Calculated properties

Ge4SSe3 (Imma) by LDA -> volume 20 Å³ per atom
GeSi2O6 (C222), at 2 GPa by PET-OMat-S+D3(BJ) (machine-learned potential) -> volume 14 Å³ per atom
WRu3O8 (P2/m), +4.5% biaxial strain in the (001) plane by r²SCAN -> volume 11 Å³ per atom
HfSiTe (P4/nmm) by PBE+D3(BJ) -> volume 21 Å³ per atom; vs experiment: volume 21.84 Å³/atom (diffraction)